Crystal; Symmetry; Case; Functional; Result; measured
monoclinic AuCsO₂; C2/m, No. 12; -; DFT (r2SCAN); formation enthalpy -0.81 eV per atom; -
wurtzite ZnTe; -; shear strain of +5.4% between the [11̄00] and [112̄0] directions; revTPSS; "E(ε) − E(0) 5.699 meV atom⁻¹; stress in shear 1.175 GPa"; -
monoclinic Li₂TeI₄Br₂; C2, No. 5; -; MACE-MPA-0+D3(BJ) (machine-learned potential); formation enthalpy -1.04 eV per atom; -
orthorhombic ordered In₀.₅Al₀.₅As₀.₅Sb₀.₅; Pmm2, No. 25; -; PET-MAD-S 1.6 (machine-learned potential); lowest zone-center optical phonon frequency (negative if imaginary) 38.21 1/cm; -
orthorhombic SiO₂; Ibam, No. 72; biaxially strained by -2.4% in the (010) plane; DFT (r2SCAN); static dielectric constant 4.5; unstrained SiO2 (amorphous, fused quartz): static permittivity 3.9 (at 1 MHz)
Cs2SnCl4IBr; I4mm; -; LAK; formation enthalpy -1.71 eV per atom; -
tetragonal RuWHf₂; P4/mmm, No. 123; -; DFT (LDA); "DOS near EF (about ±0.2 eV) 0.737 states/eV per atom; Fermi-surface average of vF 5.651 10⁵ m/s"; -
tetragonal LaVO4; I41/amd; at 1.5 GPa; DFT (r2SCAN); atomic volume 15.0 Å^3/atom; LaVO4 (P21/c) at ambient pressure: volume 13.91 Å³/atom (diffraction)
monoclinic Sr₄S₃O; C2/m, No. 12; -; PET-MAD-S 1.6 (machine-learned potential); "G_Hill 27.38 GPa; polycrystalline Young's modulus (Hill) 70.16 GPa; isotropic Poisson ratio (VRH) 0.281; longitudinal acoustic velocity (polycrystalline average) 4.825 km/s; vt (polycrystal) 2.663 km/s; Debye temperature derived from elastic moduli 302.7 K"; -
tetragonal SiSe₂; I4̄2d, No. 122; -; PBEsol+D3(BJ); formation enthalpy -0.37 eV per atom; SiSe2 (Ibam): formation enthalpy -180 kJ/mol (298 K, thermochemical tables)
MgZrN2; R-3m; -1% biaxial strain in the (0001) plane; r²SCAN+rVV10; computed band gap 1.32 eV; -
orthorhombic PtHfSi; Pnma, No. 62; -; DFT (r2SCAN); formation enthalpy -1.17 eV per atom; -